First-principles data

| crystal | symmetry | theory | result | experiment |
|---|---|---|---|---|
| C2 Ti1 V1 | No. 194 | r2SCAN meta-GGA | atomic volume 9.5 Å³ per atom | - |
| As1 La1 Pt3 | No. 129 | r2SCAN meta-GGA | atomic volume 19.3 Å³ per atom | - |
| Al1 Be1 Cr1 O4 | No. 12 | DFT (PBE) | bulk modulus B0 197 GPa | - |
| Cs2Mn7As4Te2 | Fmm2 | r2SCAN+rVV10 | atomic volume 25.8 Å³ per atom | - |
| Cl3 Mo1 | No. 59 | DFT (PBE) | theoretical density 2.59 g/cm^3; energy above the convex hull of competing phases -3 meV atom⁻¹; E_coh 3.60 eV per atom | Cl3 Mo1 (monoclinic): density = 3.74 g/cm³ (298 K) |
| Cs2CoF5 | Fmm2 | r2SCAN meta-GGA | formation energy per atom -2.62 eV per atom | - |
| Co2VSi | Fm-3m | r2SCAN meta-GGA | formation energy per atom -0.47 eV per atom | - |
| Cs2 Sb2 V1 | No. 72 | r2SCAN+rVV10 | theoretical density 4.40 g/cm^3; energy above the convex hull of competing phases 77 meV atom⁻¹; E_coh 2.88 eV per atom | - |
| Co2 Cr1 Li1 O4 | No. 13 | r2SCAN+U | largest atomic magnetic moment 2.59 Bohr magnetons; magnetic polarization J 1.42 T; energy gain of the FM state over the most stable alternative spin configuration 2 meV per magnetic atom | - |
| Cl1 K1 O4 | No. 216 | DFT (PBE) | atomic volume 35.2 Å³ per atom | Cl1 K1 O4 (Pnma): volume = 14.80 Å³/atom (120 K, diffraction) |
| Cr4 F12 Na3 | No. 148 | r2SCAN+U+rVV10 | atomic volume 12.9 Å³ per atom | - |
| Cu1 Sb5 U3 | No. 193 | r2SCAN+rVV10 | largest atomic magnetic moment 2.42 Bohr magnetons; magnetic polarization J 0.12 T; magnitude of the spin polarisation of the Fermi-level density of states 13 %; energy gain of the FM state over the most stable alternative spin configuration -7 meV per magnetic atom | - |
| RaNiO2 | Cmcm | r2SCAN+U | net spin moment 0.00 Bohr magnetons per atom | - |
| H1 Lu2 Nb1 O6 | No. 7 | DD-r2SCANH with spin-orbit coupling | theoretical electronic band gap 5.73 eV | - |
| Ag3 Gd2 Mg2 Pd1 | No. 224 | DFT (PBE) | largest atomic magnetic moment 7.01 Bohr magnetons; magnetic polarization J 0.00 T; magnitude of the spin polarisation of the Fermi-level density of states 0.0 %; energy gain of the FM state over the most stable alternative spin configuration -5 meV per magnetic atom | - |
| Au2 Ge1 K1 Te4 | No. 121 | r2SCAN meta-GGA | theoretical electronic band gap 0.00 eV | - |
| Co1 Ge1 Ti1 | No. 189 | DFT (PBE) | net spin moment 0.00 Bohr magnetons per atom | - |
| LiAuF4 | C2/c | r2SCAN meta-GGA | net spin moment 0.00 Bohr magnetons per atom | - |
| Gd1 Pt2 Si2 | No. 129 | r2SCAN meta-GGA | shear modulus μ 43.6 GPa; E-modulus 120 GPa | - |
| F6 Fe1 Mg1 | No. 2 | r2SCANh | net spin moment 0.00 Bohr magnetons per atom | - |
| Be1 C4 Sc3 | No. 71 | r2SCAN meta-GGA | theoretical density 3.62 g/cm^3; E_coh 6.29 eV per atom; density of states at the Fermi energy 0.29 per eV per atom | - |
| Mn2 Nb1 Si2 | No. 139 | r2SCAN meta-GGA | atomic volume 13.7 Å³ per atom | - |
| Li2AgF4 | I4/mmm | r2SCAN meta-GGA | formation energy per atom -2.27 eV per atom | - |
| corundum-type In2O3 | R-3c | r2SCAN meta-GGA | theoretical density 7.23 g/cm^3; E_coh 4.49 eV per atom | density = 7.311 g/cm³ (hexagonal); In2O3 (cubic, Ia-3): cohesive energy = 2152 kJ/mol (atomization energy at 0 K) |